First-principles data

Compound	Symmetry	Method	Bulk elastic modulus [GPa]	expt.
monoclinic Cu2GeS3	Cc	r²SCAN0	79	-
rock-salt barium oxide	-	B3LYP	71	bulk modulus 70.7 GPa (298 K, adiabatic)
chalcopyrite copper gallium diselenide	I-42d, tetragonal	revTPSS	67	bulk modulus 71 GPa (chalcopyrite)
RuO2 (ruthenium dioxide)	Pa-3, cubic	r²SCAN0	317	bulk modulus 399 GPa (cubic Pa-3)
CaCu5-type lanthanum pentanickel	-	PET-OMat, Reuss's bound at 300 K, on a structure that the potential relaxed and DFT didn't	128	bulk modulus 137.4 GPa (ultrasound)
zinc-blende aluminum arsenide	F-43m, cubic	RPBE	64	bulk modulus 77 GPa (zincblende)
CaB6 (calcium hexaboride)	Pm-3m, cubic	optB86b-vdW	152	bulk modulus 170 GPa (powder, synchrotron XRD in a diamond anvil cell at room temperature)
BaZnF4 (barium zinc fluoride)	Cmc2_1, orthorhombic	rev-vdW-DF2, Reuss's bound, as under hydrostatic pressure	54	-
NdPO4 (neodymium phosphate)	P2_1/c, monoclinic	revPBE, Reuss's bound, as under hydrostatic pressure	95	bulk modulus 127 GPa (polycrystal)
A-lanthanum oxide	-	revPBE, Reuss's bound, as under hydrostatic pressure	103	bulk modulus 113 GPa (powder, high-pressure equation of state)
strontianite (strontium carbonate)	Pnma, orthorhombic	AM05	58	bulk modulus 64 GPa (Brillouin scattering)
rhombohedral Sb	R-3m	r²SCANh	35	bulk modulus 36.9 GPa (piston displacement)
Cs2AgBiCl6 double perovskite	Fm-3m	PBEsol	30	-
zinc-blende ZnS	F-43m	LAK	76	bulk modulus 77.6 GPa (zincblende)
rock-salt ytterbium arsenide	-	PBE+D3	64	bulk modulus 85 GPa (295 K, synchrotron powder X-ray diffraction under pressure)
gadolinium orthoferrite (GdFeO3)	-	PBEsol, under hydrostatic pressure	180	bulk modulus 182.9 GPa (orthorhombic perovskite, single crystal, high-pressure single-crystal X-ray diffraction)
rock-salt CrN	Fm-3m	optB86b-vdW	263	bulk modulus 257 GPa (powder, 300 K, synchrotron X-ray diffraction in a large-volume press)
delafossite PdCrO2	-	PBE	168	-
Ta4AlC3 MAX phase	-	r²SCAN	253	bulk modulus 260 GPa
NaSi3BO8	P-1	B3LYP	73	bulk modulus 68.7 GPa (triclinic feldspar, B ordered in T1o, high-pressure powder X-ray diffraction)
siderite (FeCO3)	R-3c	AM05, under hydrostatic pressure	111	bulk modulus 123.7 GPa (siderite, adiabatic)
hexagonal close-packed osmium	-	BEEF-vdW	386	bulk modulus 426 GPa
1T-titanium diselenide	-	rev-vdW-DF2	39	-
Cd2SiO4 (cadmium orthosilicate)	Fddd, orthorhombic	r²SCANh	133	bulk modulus 119.2 GPa (single crystal, 298 K, single-crystal X-ray diffraction in a diamond-anvil cell to 9.51 GPa)
chalcopyrite zinc germanium phosphide	-	revTPSS	80	bulk modulus 79 GPa (energy-dispersive x-ray diffraction in a diamond anvil cell)
A15 trichromium silicide	-	revTPSS	270	-
NaMnF3	Pnma	BLYP	58	-
WB4 (tungsten tetraboride)	P6_3/mmc, hexagonal	BLYP, Reuss's bound, as under hydrostatic pressure	262	WB4 (hexagonal hP10, P63/mmc): bulk modulus 262.5 GPa (single crystal, 295 K, single-crystal X-ray diffraction under pressure to 54 GPa)
CuH	P63mc	rVV10	104	bulk modulus 72.5 GPa (298 K, DAC XRD compression)
NaCl-type ytterbium monosulfide	-	PBEsol, Reuss's bound at 300 K, on the crystal relaxed again in that	68	bulk modulus 72 GPa (powder, high-pressure X-ray diffraction)
Ti2CS	P6_3/mmc, hexagonal	revTPSS	188	bulk modulus 191 GPa (powder, synchrotron X-ray diffraction in a diamond anvil cell to 47 GPa)
Li2O (lithium oxide)	Fm-3m, cubic	r²SCAN+rVV10	89	bulk modulus 90 GPa (anti-fluorite)